DFT results

zinc-blende GaAs in F-43m by GGA-PBE -> B0 62 GPa [expt.: bulk modulus = 75.2 GPa (300 K)]
antiperovskite La3AlN in Pm-3m by GGA-PBEsol -> B0 72 GPa
MoCoP2 in P-3m1 by MACE-MPA-0 (machine-learned potential) -> B0 229 GPa
Pb3S2Se in P-3m1 by PET-MAD-S 1.6 (machine-learned potential) -> B0 53 GPa
AsAlNP in R3m by DFT-LDA -> B0 96 GPa
cuprite Cu2O by DFT-LDA -> B0 150 GPa [expt.: bulk modulus = 105 GPa]
GaAlAs2 in P-4m2, on the lattice of GaAlP2 by PET-OMAD-S+D3(BJ) (machine-learned potential) -> B0 120 GPa
Fe6PtNi in P4/mmm by MACE-MPA-0 (machine-learned potential) -> B0 199 GPa
Ru5Cu2Al3 in P2/m by PET-OMat-S (machine-learned potential) -> B0 199 GPa
face-centered cubic Pd by SevenNet-l3i5 (machine-learned potential) -> B0 166 GPa [expt.: bulk modulus = 180 GPa (fcc)]
IrCu5Al6 in Pmmm by MACE-MPA-0 (machine-learned potential) -> B0 138 GPa
YTiO3 in Pm-3m by GGA-PBE -> B0 190 GPa [expt.: YTiO3 (GdFeO3-type perovskite, Pnma): bulk modulus = 163 GPa (isothermal, from high-pressure compression)]
alpha-Zr in P63/mmc by GGA-PBEsol -> B0 99 GPa [expt.: bulk modulus = 94.9 GPa (hcp)]
VCr in Pm-3m by PET-OMat-S (machine-learned potential) -> B0 206 GPa
hexagonal ZnTe in P63mc by DFT-LDA -> B0 56 GPa [expt.: ZnTe (zincblende, F-43m): bulk modulus = 52.8 GPa (low-temperature limit)]
NbW in Pm-3m by r²SCAN -> B0 244 GPa
CoAl4 in R-3m by SevenNet-0 (machine-learned potential) -> B0 100 GPa
ordered CrSe0.5Te0.5 in Pmn21 by MACE-MPA-0 (machine-learned potential) -> B0 52 GPa
Pb in Fm-3m by PET-OMat-S (machine-learned potential) -> B0 41 GPa [expt.: bulk modulus = 44 GPa (approximate value)]
ZrGeSi2O8 in P2/m by MACE-MPA-0+D3(BJ) (machine-learned potential) -> B0 249 GPa
InGaTe3 in R32 by r²SCAN -> B0 50 GPa
CdAgCu2 in P4/mmm by PET-OMAD-S (machine-learned potential) -> B0 117 GPa
Ba3ZrHf2O9 in P-3m1 by GGA-PBE -> B0 153 GPa
SrZrO3 in P4/mbm by MACE-MPA-0 (machine-learned potential) -> B0 145 GPa [expt.: SrZrO3 (Pnma): bulk modulus = 157 GPa (powder, quoted from McKnight et al. and Knight and Bull)]